1. AlSb (space group F-43m), +2.25% shear strain between [110] and [001]: LDA (remark: without LO-TO splitting) highest phonon wavenumber at q = 0 (without LO–TO splitting) 318 cm⁻¹; vs experiment: unstrained AlSb (F-43m): highest zone-centre phonon 319 cm⁻¹ (infrared reststrahlen reflectivity)
2. ordered In0.5Al0.5P0.75As0.25 (space group P-4m2), +3% uniaxial strain along [110]: PBEsol+D3(BJ) (remark: without LO-TO splitting) highest phonon wavenumber at q = 0 (without LO–TO splitting) 419 cm⁻¹
3. LiAg2Si (space group Fm-3m): AM05 (remark: without LO-TO splitting) highest phonon wavenumber at q = 0 (without LO–TO splitting) 363 cm⁻¹
4. InSiS3 (space group P-31m), -1% biaxial strain in the (0001) plane: LDA (remark: without LO-TO splitting) highest phonon wavenumber at q = 0 (without LO–TO splitting) 575 cm⁻¹
5. Pt2AgIn (space group P4/mmm): LDA (remark: without LO-TO splitting) highest phonon wavenumber at q = 0 (without LO–TO splitting) 201 cm⁻¹
6. RuPb2 (space group I4/mcm), at 4.5 GPa: PET-MAD-S 1.6 (machine-learned potential) (remark: without LO-TO splitting) highest phonon wavenumber at q = 0 (without LO–TO splitting) 185 cm⁻¹
7. ordered SnCdSe1.5Te0.5 (space group Pm), on the lattice of Zn2Cd2Se3Te: r2SCAN (remark: without LO-TO splitting) highest phonon wavenumber at q = 0 (without LO–TO splitting) 164 cm⁻¹
8. HfAgGa2 (space group P4/mmm): MACE-MPA-0 (machine-learned potential) (remark: without LO-TO splitting) highest phonon wavenumber at q = 0 (without LO–TO splitting) 167 cm⁻¹